Within scalar-relativistic r2SCAN, an isolated pair of neutral Cl and Kr atoms (lowest electronic state found, classical scattering by the repulsive part of the potential, Cl striking Kr at rest, by laboratory energy) (remark: not checked against measurements) is found to have a Sn(E = 142 eV) of 244 eV Å², a Sn(E = 427 eV) of 427 eV Å², a Sn(E = 1423 eV) of 677 eV Å² and a Sn(E = 4269 eV) of 969 eV Å².
Within r2SCAN+rVV10//rev-vdW-DF2, the breakup of surface-bound Ti(NH) into an adsorbed TiN fragment and one hydrogen adatom on the nitrogen/titanium-terminated (100) face of TiN (remark: the same calculation in rev-vdW-DF2 missed its lab check; the barrier may be too low, as DFT didn't follow the whole path) is found to have an activation barrier relative to the adsorbed reactant of 0.75 eV.
Ga5CoLu (P4/mmm, No. 123) was studied in r²SCAN, where its lattice parameter along the a axis equals 4.143 Å and its length of lattice vector c equals 6.664 Å. Measurements on Ga5CoLu (P4/mmm) find a = 4.184, c = 6.718 Å (HoCoGa5-type tetragonal, single crystal).
A nearest-neighbor N_O–F_O pair in monoclinic hafnium dioxide (P21/c, No. 14) (charge +1, spin 1/2, on the O site with 3 Hf at a mean 2.08 Å and the O site with 3 Hf at a mean 2.08 Å, about C1 symmetry, nucleus: Hf with 5 O at 2.06 to 2.19 Å, 1 N at 2.10 Å and 1 F at 2.17 Å, 2.1 Å from the atom with the most spin) was studied in DD-PBE0 on HSE06 geometries (remark: this charge is never the stable one), where its site spin magnetisation (Voronoi-cell integration) equals 0.012 electrons.
a Si vacancy defect near the (001) Si/Si4O5N2 interface (on the Si side, 3.3 Å from interface 2, site with 4 Si nearest neighbors, Fermi level at the Si valence band maximum, Si reservoir) was studied in HSE06 (remark: one site in one model; includes a wider rearrangement of the stack; not checked against measurements), where its formation energy for a defect charge of -2 equals 5.16 eV.
A Zr_i center in monoclinic zirconium oxide (charge -1, spin 1/2, about C1 symmetry, nucleus: Zr with 6 O at 2.13 to 2.48 Å and 2 Zr at 2.63 to 2.67 Å, part of the defect, 2.67 Å from the atom with the most spin) was studied in PBEsol on HSE06 geometries (remark: hardly checked against measurements for such a metal; much of the isotropic part may be the PAW potential's error; the isotropic part is numerically unsure by about 3 MHz; the orbital term is left out, and may be large; the isotropic part lacks core polarization), where its ⁹¹Zr isotropic hyperfine coupling constant equals -33.6 MHz.
the reaction BH2I* → BHI* + H* on Mo(111) was studied in optB88-vdW//rev-vdW-DF2 (remark: the same calculation in rev-vdW-DF2 missed its lab check; the path may rise further; only an estimate, as no saddle converged; a reactant or product has no intact minimum; further bonds break past the saddle), where its ETS − E(gas-phase reactant) equals -0.65 eV.
CH2C* → CHC* + H* on Si-terminated TiSi(210) (b < c < a) was studied in r2SCAN+rVV10//rev-vdW-DF2 (remark: the same calculation in rev-vdW-DF2 missed its lab check), where its activation barrier relative to the adsorbed reactant equals 1.06 eV.
Within ωB97M-V//ωB97X-D3(BJ), gaseous ScH2(NH2) (name: amidodihydridoscandium) (remark: not checked against measurements) is found to have an ionisation energy (vertical) of 9.61 eV, an adiabatic ionisation energy to the rearranged cation of 6.87 eV, a vertical electron affinity of 0.20 eV, an adiabatic electron affinity EA_ad of 0.46 eV and a negative-ion vertical detachment energy of 0.62 eV.
Hf on Ga's site with added H near the interface of amorphous Al2O3 on amorphous InGaZnO4 (3.8 Å into the amorphous InGaZnO4 from interface 1) was studied in HSE06 (remark: one site in one model), where its net magnetic moment (spin only) in charge state 0 equals 0.00 μ_B.
the aqueous equilibrium [TiO(H2O)5]²⁺ + C5H8O2 ⇌ [Ti(C5H7O2)(OH)(H2O)3]²⁺ + 2 H2O (ligand, in any protonation state: acetylacetonate) was studied in ωB97M-V/SMD//B3LYP-D4 with 12 explicit outer waters (remark: not checked against measurements, and ωB97M-V/SMD's mean absolute error on binding constants is 1.8 log units), where its logarithm of the equilibrium constant (log_10 K) at 25 °C equals 3.9 and its standard reaction free energy ΔG° at 25 °C equals -22.5 kJ/mol.
Within r2SCAN+rVV10 on rescaled r2SCAN geometries, a B_i center in trinickel aluminide (Ni3Al) (Pm-3m, No. 221) (in 1 bar B2H6 + 1 bar H2, provided no compound precipitates) (remark: not checked against measurements; run without spin, though r2SCAN would give the crystal moments; beyond the dilute limit, so only a formal value) is found to have a log10 of the equilibrium concentration of dissolved B in atoms per host atom at 100 °C of 17.7, a log10 of the equilibrium concentration of dissolved B in atoms per host atom at 400 °C of 11.8 and a log10 of the equilibrium concentration of dissolved B in atoms per host atom at 800 °C of 9.1.
the P(CH3)2/Cu(111) adsorption system was studied in optB88-vdW//rev-vdW-DF2 (remark: the same calculation in rev-vdW-DF2 missed its lab check), where its E_form (ref. CH4(g), PH3(g), H2(g)) equals -0.08 eV.
Within rev-vdW-DF2 on r2SCAN+rVV10 geometries, a single W adatom on free-standing pristine monolayer 1H-MoS2 under 4% biaxial tensile strain (remark: the same calculation in r2SCAN+rVV10 missed its lab check) is found to have a binding strength at the deepest site, measured from the isolated atom (positive if bound) of 5.35 eV and a transition-state energy relative to the isolated atom, for passage through the sheet of -3.65 eV.
Within RPBE//r2SCAN+rVV10, the etch step (*Si)2(*SiH)SiF + HF(g) → (*Si)2SiF2 + *SiH2 (HF breaking the Si-Si dimer bond; doped with As; As in place of a subsurface Si, two bonds from the site) on (100) silicon with a 2×1 dimer reconstruction and every dimer atom singly H-terminated (1.18 nm² surface cell) (remark: not checked against measurements; a state is metallic, and so sensitive to the k-mesh; for very heavy doping, and the dopant's effect is uncertain by about 0.1 eV) is found to have an energy of reaction (infinitely separated reactants to product) of -0.85 eV.
An In atom (bonded to 6 O at 2.07 to 2.39 Å) in low-density a-InGaZnO4 model with ρ = 5.24 g·cm⁻³ (defect-free quenched configuration #6) was studied in r2SCAN with semicore states (remark: such values missed their lab check, which had only other elements; a learned potential made the glass), where its ¹¹⁵In C_Q equals 242 MHz.